At the r2SCAN+U+rVV10 level, Tl₃CrBr₄Cl [C2/c] (remark: the magnetic order is undecided) shows a net magnetization of 0.44 Bohr magnetons per atom.

According to r2SCAN+rVV10, Cs₂Sn₂Se₅ [I-42m] has a net magnetization of 0.00 Bohr magnetons per atom.

At the r2SCAN+rVV10 level, SrAuCl [Pnma] shows a net magnetization of 0.00 Bohr magnetons per atom.

According to HSEsol, RbBiHf₂O₆ [P4mm] has an atomic volume of 14.1 Å³ per atom.

At the r2SCAN+U level, AgMnF3 [Cmcm] shows a highest magnetic moment on any atom of 4.22 μB, a μ0M of 0.00 T and a lowest energy among non-FM spin configurations, referenced to FM of -9 meV per magnetic atom.

According to DFT (r2SCAN), Ce₂NiAs₂ [P6₃/mmc] has a theoretical density of 7.10 g/cc, a formation energy ΔEcp relative to the most competing phases of 33 meV/atom, a cohesive energy (E_coh) of 5.04 eV/atom and an electronic density of states at the Fermi level N(EF) of 0.67 per eV per atom.

According to DFT (r2SCAN), Cs₂BeCo₂Se₄ [P4₂/nnm] has a theoretical density of 4.83 g/cc, a formation energy ΔEcp relative to the most competing phases of 18 meV/atom and a cohesive energy (E_coh) of 3.60 eV/atom.

At the DFT (r2SCAN) level, CeW2B6 [Immm] shows a calculated Eg of 0.00 eV.

At the r2SCAN+rVV10 level, Na₂CdSe₂ [P2₁2₁2₁] shows an atomic volume of 25.8 Å³ per atom.

At the DFT (r2SCAN) level, Ni₅ZnGaGe [Pmm2] shows a bulk elastic modulus of 191 GPa.

According to a learned potential, on a structure that the potential relaxed and DFT didn't, CuFe2O4 [Imma] has a mean atomic volume of the structure optimised with a machine-learned potential and not with DFT of 10.37 Å³ per atom, a MLIP formation energy (MLIP-relaxed structure, no DFT relaxation) of -1.430 eV/atom and a MLIP energy above competing phases (MLIP-relaxed structure, no DFT relaxation) of 40 meV/atom. In experiments on CuFe2O4 (tetragonal, I41/amd), the formation enthalpy is -969 kJ/mol (298 K).

At the DFT (r2SCAN) level, NbFeH₃ [Cmcm] shows a highest magnetic moment on any atom of 1.58 μB, a μ0M of 0.00 T, an absolute DOS spin polarization at EF of 0.0 % and a lowest energy among non-FM spin configurations, referenced to FM of -102 meV per magnetic atom.

At the DFT (PBE) level, NdScSi [I4/mmm] shows a ΔHf of -0.62 eV/atom.

At the DFT (r2SCAN) level, Na₂RuVO₆ [Fm-3m] shows a net magnetization of 0.00 Bohr magnetons per atom.

At the r2SCAN+D4 level, Au₄SeS [P4mm] shows a ΔHf of 0.03 eV/atom.

At the r2SCAN+rVV10 level, NaCuNiF₆ [R-3] shows a theoretical density of 4.11 g/cc, a formation energy ΔEcp relative to the most competing phases of 6 meV/atom and a cohesive energy (E_coh) of 3.94 eV/atom.

According to r2SCAN+rVV10, CaIn₂As₂ [P6₃/mmc] has a net magnetization of 0.00 Bohr magnetons per atom.

At the HSEsol level, KMgInAs₂ [P3m1] shows a calculated Eg of 0.62 eV.

At the r2SCAN+rVV10 level, W₂Mo₃Te₆Cl₆ [P1] shows an atomic volume of 24.9 Å³ per atom.

According to DFT (r2SCAN), Pr3MnBi5 [P63/mcm] has a shear modulus G of 15 GPa and a modulus of elasticity in tension of 42 GPa.

At the r2SCAN+U level, Rb₂CrBr₂Cl₂ [Cmce] shows a shear modulus G of 9 GPa and a modulus of elasticity in tension of 22 GPa.

According to r2SCAN+U, with Eu²⁺ and U = 5 eV, EuH₂S₂ [P2₁/m] has a lowest empty 4f level in r2SCAN+U of 11.1 eV and an uppermost filled 4f level position calculated with r2SCAN + Hubbard U of 0.8 eV.

According to r2SCAN+U, Ca₂CrWO₆ [P-1] has a highest magnetic moment on any atom of 2.34 μB, a μ0M of 0.00 T and a lowest energy among non-FM spin configurations, referenced to FM of -24 meV per magnetic atom.

At the r2SCAN+rVV10 level, K₂CuNbSe₄ [Fddd] shows a net magnetization of 0.00 Bohr magnetons per atom.

According to DFT (r2SCAN), SrHg(SeO₃)₂ [P2₁/c] has a theoretical density of 5.22 g/cc, a formation energy ΔEcp relative to the most competing phases of 35 meV/atom and a cohesive energy (E_coh) of 3.78 eV/atom.

According to DFT (r2SCAN), HgCdS₂ [P-4m2] has a bulk elastic modulus of 59 GPa.

According to r2SCAN+rVV10, CsH [Fd-3m] has an atomic volume of 30.6 Å³ per atom. Measurements on CsH (Fm-3m) find a volume of 32.40 Å³/atom (diffraction).

At the r2SCAN+rVV10 level, Al₃V(OH)₁₂ [P1] (remark: the magnetic order is undecided) shows a highest magnetic moment on any atom of 1.53 μB.

At the r2SCAN+U level, Fe2CrO3F3 [P-1] shows a ΔHf of -2.23 eV/atom.

According to DFT (r2SCAN), Y2Rh3B2 [Cmcm] (no spin) has a ΔHf of -0.76 eV/atom.

At the DFT (r2SCAN) level, Li₃CuMo₂O₈ [R-3m] shows a theoretical density of 4.45 g/cc, a formation energy ΔEcp relative to the most competing phases of 35 meV/atom and a cohesive energy (E_coh) of 5.10 eV/atom.

According to DFT (PBE), ZnBe2Cl6 [Fdd2] has an atomic volume of 27.2 Å³ per atom.